Computed values

## Ag2MnCoO3 in P2_12_12_1, No. 19
PBE+U results
largest local spin magnetic moment μ_spin: 4.540 Bohr magnetons

## eldfellite (NaFeS2O8)
PBE results
hole effective mass (harmonic mean over directions): 1.698 m_0
largest local spin magnetic moment μ_spin: 4.014 Bohr magnetons

## cubic SrRuO3 in Pm-3m, at 5 GPa
PBE results
mean atomic volume: 12.1 Å^3/atom
measured: SrRuO3 (Pnma) at ambient pressure: volume 12.08 Å³/atom (diffraction)

## ZnWO4 in I4_1/a, No. 88
rVV10 results
average nearest-neighbor distance ⟨d_NN⟩: 1.863 Å
unit-cell parameter a: 4.865 Å
shortest interatomic distance involving W: 1.824 Å